Calculated properties

## In2Te5(II)
LDA results
remark: doubtful: it includes the strain energy of another functional's geometry
ΔH_f: -0.16 eV atom⁻¹
observed: In2Te5 (phase not stated): formation enthalpy -175.3 kJ/mol (298.15 K)

## InSc4N5 (I4/m)
optB88-vdW results
average electron effective mass: 0.55 m0

## C7H5N (Pc)
rVV10 results
ΔH_f: 0.10 eV atom⁻¹

## AlGaNSb (P3m1)
LDA results
remark: doubtful
avg. Fermi velocity v_F: 9.007 10⁵ m/s

## MnRu (P4/mmm)
PBEsol+SOC results
magnetization M: 0.00 μ_B/atom

## BaClF (P4/nmm)
PBEsol results
average electron effective mass: 0.54 m0

## Mo2S5TaTe (P3m1)
rev-vdW-DF2 results
elastic stiffness coefficient c33: 51.49 GPa
elastic stiffness coefficient c44: 16.93 GPa
isotropic Poisson ratio (VRH): 0.228

## V2CrMo (P4/mmm)
r2SCAN results
Debye temperature from elastic constants: 382.0 K

## C-type Lu2O7Si2
r2SCAN results
theoretical minimum direct energy gap: 5.312 eV
observed: optical gap 7.15 eV (10 K, exciton peak in synchrotron VUV luminescence excitation)

## C8H7BrO2 (P-1)
rVV10 results
remark: without LO-TO splitting
highest-frequency Γ mode without LO–TO splitting: 3123 cm-1

## InSb3Te6 (R3m)
N12 results
N(E) within ~0.4 eV of E_F: 0.178 states/eV per atom

## Lu3PdNi2 (P4/mmm)
PBEsol results
min. optical phonon freq. at Γ (imag. as negative): 55.77 cm-1

## Ge3Sc5 (P63/mcm), uniaxially strained by +0.8% along [1-100]
r2SCAN+rVV10 results
volume: 20.0 Å³/atom

## ZrSnSe2S2 (P-4), +2.4% biaxial strain in the (110) plane, other dimensions held
PBEsol results
theoretical minimum direct energy gap: 0.939 eV

## As2Cu3KRb2 (R-3m)
PBEsol results
refractive index at 193 nm: 1.262
k at 193 nm: 1.528
direction-averaged n(0): 2.722

## As4Se5 (P21/m)
evGW@r2SCAN results
theoretical minimum direct energy gap: 2.688 eV

## AlAs2B5N4 (R3)
SCAN results
theoretical band gap: 2.13 eV

## hcp Ni, -2% (10-10) biaxial strain
LDA (VWN) results
N(E) within ~0.2 eV of E_F: 1.990 states/eV per atom
avg. Fermi velocity v_F: 1.932 10⁵ m/s
spin polarization ratio near the Fermi energy: -82.44 %
maximum local spin moment: 0.613 Bohr magnetons
observed: unstrained Ni (Fm-3m): ordered moment 0.62 μB (for Ni, neutron scattering)

## Li8O16SSe3 (P2)
evGW0@PBEsol results
theoretical band gap: 7.63 eV

## Ag5CoSn2 (R3m)
PET-OMat-S (machine-learned potential) results
min. optical phonon freq. at Γ (imag. as negative): 33.93 cm-1

## AlBiHRb (R3m)
HSE12s results
theoretical band gap: 1.27 eV

## Co2W (C2/m), pressurized to 12 GPa
PBEsol results
volume: 11.4 Å³/atom

## La2Ir3CuGa4 (P-4m2)
optPBE-vdW results
N(E) within ~0.2 eV of E_F: 0.731 states/eV per atom

## AgCuGaInSe4 (I-4)
r2SCAN results
theoretical band gap: 0.31 eV